Computed values

Calculations on Hf2WCu in P4/mmm with HSE06 yield a N(E) within ~0.2 eV of EF of 0.682 states/eV per atom and a Fermi-surface average of vF of 5.421 10⁵ m/s.

Calculations on KLi2SeCl in I4mm with PBEsol yield a volume per atom of 22.6 Å³ per atom.

Calculations on La2CN2O2 in P-3m1 with r2SCAN yield a calculated band-gap energy of 4.11 eV.

Calculations on ordered ZnSnSe1.5Te0.5 in Cm with MACE-MPA-0 (machine-learned potential) yield an enthalpy of formation of -0.42 eV/atom.

Calculations on ordered W0.5Mo0.5Pt2 in P4/mmm (+2.4% uniaxial deformation along [001]) with HSE06 (remark: without LO-TO splitting) yield a maximum zone-center phonon frequency (no LO-TO splitting) of 237 cm^-1.

With PET-OMat-S (machine-learned potential), we obtain for FeNbF6 in Fm-3m (-0.5% biaxial strain in the (001) plane) a volume per atom of 17.0 Å³ per atom. Measurements on unstrained FeNbF6 (R-3) find a volume of 14.85 Å³/atom (diffraction).

With HSE06@PBE, we obtain for ordered Mg0.5Zn0.5O in I41/amd a calculated smallest direct gap of 4.773 eV. Measurements on Mg0.5Zn0.5O (alloy, P63mc) find a band gap of 4.5 eV (film).

Calculations on K3Cu3P2 in R-3m with PET-OMat-S+D3(BJ) (machine-learned potential) (remark: without LO-TO splitting) yield a maximum zone-center phonon frequency (no LO-TO splitting) of 377 cm^-1.

With PBEsol, we obtain for AgGeSiAs2P in P1 a volume per atom of 21.7 Å³ per atom.

With PBEsol, we obtain for ordered Sn0.5Ge0.5P0.5As0.5 in R3m a N(E) within ~0.2 eV of EF of 0.346 states/eV per atom, a Fermi-surface average of vF of 7.509 10⁵ m/s, a stiffness matrix element C11 of 71.62 GPa, a stiffness matrix element C12 of 101.3 GPa, a stiffness matrix element C13 of 17.38 GPa and a stiffness matrix element C33 of 46.80 GPa.

Calculations on Sr2CN2F2 in P-3m1 with r2SCAN (remark: without LO-TO splitting) yield a maximum zone-center phonon frequency (no LO-TO splitting) of 2120 cm^-1.

With PET-OMAD-S (machine-learned potential), we obtain for BaSr4O5 in C2/m a bulk modulus K of 82 GPa.